DFT results

| Compound | Symmetry | Theory | Cell volume per atom [A^3/atom] | observed |
|---|---|---|---|---|
| hexagonal Y<sub>2</sub>O<sub>3</sub> | P-3m1, trigonal | r2SCAN | 13.5 | Y2O3 (Ia-3): volume = 14.87 Å³/atom (diffraction) |
| trigonal LaCuZnAs<sub>2</sub> | P3m1, trigonal | r2SCAN+rVV10 | 20.9 | - |
| MnS | P63/mmc | r2SCAN+rVV10 | 16.8 | MnS (F-43m): volume = 21.95 Å³/atom (diffraction) |
| orthorhombic SrAcSn<sub>2</sub>O<sub>6</sub> | Imm2, orthorhombic | PBE | 14.9 | - |
| trigonal CsScW<sub>2</sub>O<sub>8</sub> | P-3m1, trigonal | r2SCAN+rVV10 | 19.4 | - |
| rhombohedral InSCl | R-3m, rhombohedral | rev-vdW-DF2 | 24.8 | - |
| TiFeGe | F-43m | r2SCAN | 15.9 | - |
| tetragonal LiCoAl<sub>5</sub> | P4/mmm, tetragonal | r2SCAN | 15.2 | - |
| monoclinic Na<sub>2</sub>GeS<sub>2</sub> | P2<sub>1</sub>/m, monoclinic | r2SCAN | 24.5 | - |
| CaZn | Pm-3m | r2SCAN | 24.4 | - |
| CaB2O4 | C2/c | r2SCAN | 11.0 | CaB2O4 (Pccn): volume = 10.35 Å³/atom (diffraction) |
| tetragonal TlPb<sub>2</sub>Te<sub>2</sub>Cl | I4/mmm, tetragonal | r2SCAN | 34.9 | - |